First-principles data

Crystal, Space group, System, expt., Method, Remark, Calculated lowest direct bandgap [eV]
Ge3Si, No. 115, -, -, vdW-DF-cx, -, 0.613
m-ZrO2, -, -, "smallest direct gap = 5.3 eV (monoclinic, electron energy loss spectroscopy)", GW (G0W0@PBE), -, 5.168
CdZn6O7, No. 160, in the MgZn6O7 lattice, -, PBEsol, doubtful: the gap is so narrow that the bands may be crossed or inverted, 0.124
1T-SnSSe, -, under an applied pressure of 3 GPa, -, GW (G0W0@PBE), -, 1.740
Ga3AlAs4, No. 38, -, "Ga0.75Al0.25As (alloy, F-43m): band gap = 1.81 eV (film, 300 K, direct, reflectivity)", r2SCAN, -, 1.185
AlGe2TaO6, No. 225, -, -, PBE, -, 2.085
HfTiO4, No. 119, +1.2% (001) biaxial strain, -, GW (G0W0@PBE), -, 4.191
AgTaO3, No. 167, "+1.5% [0001] uniaxial strain, lateral dimensions fixed", -, PBEsol, -, 1.792
rocksalt InN, No. 225, -, InN (P63mc): band gap = 0.7 eV (approximate), LDA, -, 1.028
La3Si2N3O4, Immm, +2.25% biaxial strain in the (001) plane, -, PBE0, -, 3.549
BiSbTe3, -, "2D sheet, biaxial in-plane strain ε = -1%", -, PBEsol, -, 1.062
HfS3, No. 11, -, "HfS3 (monoclinic ZrSe3-type, P21/m): smallest direct gap = 2.3 eV (nanostructure, UV-vis-NIR absorption)", HSE06@PBE, -, 2.044
InGa3P4, R3m, +2.4% uniaxial strain along [1-100], -, GW (G0W0@PBE), -, 1.495
InGaP2, No. 156, -1% axial strain in the [0001] direction, "unstrained InGaP2 (alloy, F-43m): band gap = 1.9 eV (295 K)", GW (G0W0@PBE), -, 1.270
GeSi2, No. 164, -2.4% axial strain in the [1-100] direction, -, HSE06@PBE, -, 1.882
cubic BP, -, -1.5% (111) biaxial strain, "BP (F-43m): smallest direct gap = 4.25 eV (film, photo- and electroreflectance)", GW (G0W0@PBE), -, 4.076
KLiBi2O6, R3, -, -, LAK, -, 0.488
Y3ScIn4Ga4N12, No. 156, -, -, HSE06, -, 2.540
K3P, No. 194, -, -, PBE0, -, 1.597
ZrHf3O8, No. 65, -, -, PBE0@PBE, -, 6.410
ScAlO3, No. 161, -0.8% (0001) biaxial strain, -, PBEsol, -, 4.910
SnGeSi8, No. 160, +1.5% (0001) biaxial strain, -, PBE, -, 0.228
K2NaYF6 double perovskite, -, -, -, HSE06@PBE, -, 8.428
lonsdaleite (C), -, -, "C (diamond, Fd-3m): smallest direct gap = 7.12 eV (natural diamond, onset of direct absorption, optical absorption)", r²SCANh, -, 6.008
ZnCd5Te6, No. 157, -, -, HSEsol, -, 1.432
MgZnTe2, P3m1, +3% biaxial strain in the (11-20) plane, -, HSE06@PBE, -, 1.856
SrHfO3, P4/mbm, -, "SrHfO3 (Pnma): band gap = 6.1 eV (film, spectroscopic ellipsometry)", PBE, -, 3.887
columbite-type CaNb2O6, -, "(001) plane strained biaxially by +1.5%, remaining dimensions unchanged", -, LDA, -, 3.816
CdZnTe2, No. 115, -2% (001) biaxial strain, -, revTPSS, -, 1.076
Sc2AlGaO6, R3, -, -, PBE, -, 4.101
Ba3SrSn4O12, Pmm2, +1.2% uniaxial strain along [100], -, PBE, -, 1.251
HfZr3O8, Amm2, -2% biaxial strain in the (001) plane, -, PBEsol, -, 4.306